Calculated properties

RbGeBr3 (No. 33) by r2SCAN → crystal density 3.69 g/cm3, energy above the lowest-energy combination of other phases -12 meV atom⁻¹, energy of cohesion 2.92 eV per atom
CrVSiN4 (Imma) by r2SCAN → magnetization M 0.00 μB/atom
CaBe2N2 (No. 140) by r2SCAN → formation enthalpy -1.27 eV per atom
SnTe (No. 36) by r2SCAN+rVV10 → crystal density 6.34 g/cm3, energy of cohesion 3.25 eV per atom; vs measured: SnTe (Fm-3m): density 6.45 g/cm³ (298 K), cohesive energy 568 kJ/mol (heats of formation)
Cu3Cl4 (I-42m) by r2SCAN+rVV10 (remark: the magnetic order is undecided) → maximum on-site magnetic moment 0.25 μB, saturation magnetisation μ_0M_s 0.08 T, absolute value of the spin polarization at EF 81 %, energetic preference for ferromagnetism over the lowest-lying alternative ordering 3.6 meV per magnetic atom
AgSbS2 (P2/c) by HSE06 → computed minimum direct energy gap 1.90 eV; vs measured: AgSbS2 (miargyrite, monoclinic, Cc): band gap 1.72 eV (powder, diffuse reflectance spectroscopy)
Li6NBr3 (No. 87) by r2SCAN → magnetization M 0.00 μB/atom
ThOTe (No. 166) by r2SCAN+rVV10 → magnetization M 0.00 μB/atom
W5CrP2 (No. 115) by r2SCAN → formation enthalpy 0.19 eV per atom
Ag2MnCl4 (No. 164) by r2SCAN+U+rVV10 → magnetization M 0.00 μB/atom
Ba3Lu2Hf3O12 (No. 146) by HSE06 → formation enthalpy -3.44 eV per atom
ThFe4P2 (No. 136) by r2SCAN → magnetization M 1.39 μB/atom
MnRhZn (No. 44) by r2SCAN → maximum on-site magnetic moment 3.79 μB, saturation magnetisation μ_0M_s 0.00 T, absolute value of the spin polarization at EF 0.0 %, energetic preference for ferromagnetism over the lowest-lying alternative ordering -61 meV per magnetic atom
Ag3F8 (No. 14) by r2SCAN → formation enthalpy -1.19 eV per atom
RbKLi2O2 (P4/nmm) by r2SCAN → bulk modulus 27 GPa
Mo2MnB2 (No. 127) by PBE → crystal density 8.39 g/cm3, energy above the lowest-energy combination of other phases -22 meV atom⁻¹, energy of cohesion 6.28 eV per atom, DOS at EF 0.46 per eV per atom
Rb2KScF6 (I4/m) by r2SCAN → mean atomic volume 18.1 Å³/atom; vs measured: volume 18.27 Å³/atom (240 K, diffraction)
Tl4WO5 (No. 7) by r2SCAN → magnetization M 0.00 μB/atom
HgSiO2 (No. 227) by r2SCAN → magnetization M 0.00 μB/atom
Dy2Ga7Ge5 (No. 1) by r2SCAN → crystal density 6.23 g/cm3, energy above the lowest-energy combination of other phases 51 meV atom⁻¹, DOS at EF 0.27 per eV per atom
PTe3 (No. 166) by r2SCAN+rVV10 → magnetization M 0.00 μB/atom
KBrF (I4/mmm) by r2SCAN+rVV10 → formation enthalpy -1.99 eV per atom
Gd3Ag2Al7 (No. 166) by r2SCAN → magnetization M 1.85 μB/atom
MnCrSe2Br (Pnma) by r2SCAN+rVV10 → mean atomic volume 22.3 Å³/atom
La2MgBi2I2 (No. 166) by HSE06 → computed band gap 1.33 eV
PbYCl5 (No. 194) by r2SCAN+rVV10 → formation enthalpy -2.04 eV per atom
CsBeVO4 (No. 216) by r2SCAN+rVV10 → formation enthalpy -2.72 eV per atom
chalcopyrite MgSnSb2 by PBE → crystal density 4.48 g/cm3, energy above the lowest-energy combination of other phases 19 meV atom⁻¹, energy of cohesion 2.66 eV per atom
YPtCd2 (No. 62) by r2SCAN → crystal density 9.65 g/cm3, energy above the lowest-energy combination of other phases 54 meV atom⁻¹, energy of cohesion 3.66 eV per atom, DOS at EF 0.39 per eV per atom
wurtz-stannite Li2CdGeO4 by PBE → mean atomic volume 12.1 Å³/atom; vs measured: volume 11.65 Å³/atom (diffraction)
Zr2Co3Sb2 (No. 115) by r2SCAN → magnetization M 0.43 μB/atom
Ni4GaSi (Pmn21) by PBEsol → mean atomic volume 10.9 Å³/atom